Calculated properties

formula	symmetry	case	experiment	method	result
Cd2TeSO8	P-4m2	-	-	B1WC	theoretical minimum direct energy gap 3.797 eV
CsGeH	P2₁/m	-	-	HSE06	theoretical minimum direct energy gap 1.439 eV
C₁₂H₈AgN₅Se₃	C2	-	-	r²SCAN	theoretical minimum direct energy gap 0.731 eV
lead metastannate	R3̄	-	PbSnO3 (Fd-3m): band gap 2.8 eV (powder, UV-vis diffuse reflectance)	r²SCAN	theoretical minimum direct energy gap 3.700 eV
hafnium silicate	I4₁/amd	(001) biaxial strain, ε = +0.5%	-	HSE06	theoretical minimum direct energy gap 7.586 eV; strain energy Es 0.582 meV/atom; avg. in-plane stress (+ = tension) 2.079 GPa
IrLiSi₂O₆	R3	-	-	QSGW	theoretical minimum direct energy gap 6.021 eV
TiSnPtS6	P3m1	-0.8% biaxial strain in the (0001) plane	-	TASK	theoretical minimum direct energy gap 0.891 eV
SiGe₇	P4̄m2	uniaxial strain ∥ [001]: -1.5%	-	MGGAC	theoretical minimum direct energy gap 1.056 eV
B7NP6	R3m	-	-	HSE06	theoretical minimum direct energy gap 1.834 eV
In₂AlSe₃	P1	uniaxial strain ∥ [010]: +3.6%	-	GW (G₀W₀@r2SCAN)	theoretical minimum direct energy gap 1.799 eV
TiSn3S7Se	R3m	-	-	HSE06	theoretical minimum direct energy gap 1.387 eV
W₃MoBa₆O₁₈	R3	-	-	HSE06	theoretical minimum direct energy gap 4.594 eV
AuScSr₂O₆	Fm3̄m	pressurized to 9 GPa	-	LDA	theoretical minimum direct energy gap 1.806 eV
In₄HgAs₄S	R3m	-	-	HSE06	theoretical minimum direct energy gap 0.331 eV
red lead	P2₁/c	fixed Sn₃O₄ cell	-	HSE06	theoretical minimum direct energy gap 2.923 eV
SnTl₂F₂Cl₄	C2/m	(001) biaxial strain, ε = +2%	-	RS-DDH	theoretical minimum direct energy gap 5.483 eV